PBEsol predicts that tetragonal Pb2SnSiP4 [I-4] (remark: without LO-TO splitting) has a highest zone-center phonon of 467 cm⁻¹.

BEEF-vdW predicts that Fe4Pt5Ni [P4/mmm] (at 1.5 GPa) has a volume of 14.0 Å³ per atom.

r2SCAN+D3(BJ)-ATM gives GeSeTe [Immm] (at 3 GPa) a volume of 27.7 Å³ per atom.

r2SCAN+D3(BJ) gives rhombohedral MgSn2As2 [R-3m] (remark: doubtful: it includes the strain energy of another functional's geometry) a formation energy of -0.28 eV per atom.

B3LYP gives rhombohedral Ca2BO3F [R-3c] a lowest optical phonon at the zone centre (negative if imaginary) of 24.36 cm⁻¹.

r²SCAN gives tetragonal WGe2 [I4/mmm] ((001)-plane biaxial strain: +2.4%) a volume of 15.6 Å³ per atom.

r²SCAN gives monoclinic FePtNi4 [C2/m] (remark: doubtful: it includes the strain energy of another functional's geometry) a formation energy of -0.14 eV per atom.

PBEsol+U+SOC gives trigonal LaCu2As2 [P-3m1] a density of states within about 0.2 eV of the Fermi level of 0.553 states/eV per atom.

r²SCAN gives Ag2TiF6 [P-31m] a computed smallest direct gap of 2.928 eV.

mBEEF predicts that orthorhombic Ti3TaC3 [Cmcm] ((010)-plane biaxial strain: +0.8%) has a computed band gap of 0.00 eV.

mBJ gives rhombohedral MgCdSn2O6 [R3] an electron effective mass of 0.35 electron masses.

PBEsol gives Ti3Al3CN5 [P3m1] a volume of 9.0 Å³ per atom.

PBEsol gives tetragonal FePt2Ni [P4/mmm] a density of states within about 0.2 eV of the Fermi level of 1.227 states/eV per atom, a mean Fermi velocity of 3.225 10⁵ m/s, a spin polarisation near the Fermi level of -24.65 %, a largest spin moment on one atom of 2.849 μB, a magnetocrystalline anisotropy (positive for an easy axis) of 1.658 meV/atom and a magnetocrystalline anisotropy per volume (positive for an easy axis) of 20.27 MJ/m³.

PET-MAD-S 1.6 (machine-learned potential) predicts that orthorhombic Ti2TaIr [Ama2] has a bulk modulus of 167 GPa.

LAK gives trigonal HgTe [P3_221] (uniaxial [0001] strain of -3.6%) a volume of 38.0 Å³ per atom. Experiment gives unstrained HgTe (F-43m) a volume of 33.50 Å³/atom (diffraction).

r²SCAN predicts that monoclinic Ba2PbZr3O9 [C2] has a lattice constant a of 10.27 Å, a lattice constant b of 5.967 Å, a lattice constant c of 7.263 Å, a density of 6.713 g/cm³, a mean distance to the nearest neighbour of 2.197 Å and a β of the conventional cell of 90.09 °.

HLE17 predicts that Sr3SnTe4 [Pmm2] has an electron effective mass of 0.39 electron masses.

PBEsol gives tetragonal Ca4Mn4P4CN3 [I4mm] a lowest optical phonon at the zone centre (negative if imaginary) of 148.4 cm⁻¹.

HSE06+D3(BJ) predicts that orthorhombic C2N2S [Pbca] ((100)-plane biaxial strain: +3%) has a computed smallest direct gap of 5.052 eV.

GFN1-xTB (tight binding) predicts that Ge5Si5C4 [R3m] (at 2 GPa) has a density of states within about 0.4 eV of the Fermi level of 0.148 states/eV per atom.

LDA predicts that FeSi [Pm-3m] (-1% uniaxial strain along [001]) (remark: doubtful) has a mean Fermi velocity of 1.779 10⁵ m/s.

WC predicts that hexagonal CaAuBi [P6_3/mmc] has a formation energy of -0.67 eV per atom.

BEEF-vdW gives Pd3CoPtNi5 [Pm] a density of states within about 0.2 eV of the Fermi level of 1.369 states/eV per atom, a spin polarisation near the Fermi level of -70.68 % and a largest spin moment on one atom of 1.885 μB.

TM predicts that rhombohedral MnFe3Pb4 [R3] has a density of states within about 0.2 eV of the Fermi level of 0.738 states/eV per atom, a spin polarisation near the Fermi level of -42.25 % and a largest spin moment on one atom of 3.484 μB.

PBEsol predicts that MgHg2ZnTe4 [R3m] has a density of 6.377 g/cm³, a mean distance to the nearest neighbour of 2.738 Å, a lattice constant a of 4.520 Å, a lattice constant c of 44.20 Å and a mean distance from the Te site to its 4 nearest neighbours of 2.768 Å.

PBEsol+D3 predicts that PbFCl-type BaFI has a volume of 27.5 Å³ per atom. In experiments on it, the volume is 28.74 Å³/atom (diffraction).

PBE+U predicts that monoclinic Rb2Co2O3F2 [Cm] has a largest spin moment on one atom of 2.900 μB.

BEEF-vdW gives rhombohedral La4Ag2InGa [R-3m] a volume of 29.2 Å³ per atom.

rVV10 gives A15 V3Ir [Pm-3n] a volume of 13.9 Å³ per atom. Experiment gives it a volume of 13.70 Å³/atom (diffraction).

r²SCAN gives Mn4CuC2As [P-6m2] a bulk modulus of 136 GPa.

PBEsol gives monoclinic La6As3PSe2 [C2/m] a lowest optical phonon at the zone centre (negative if imaginary) of 61.67 cm⁻¹.

PBEsol gives trigonal Ti2WPt3 [P3m1] (external pressure of 12 GPa) a change in volume of -4.597 %.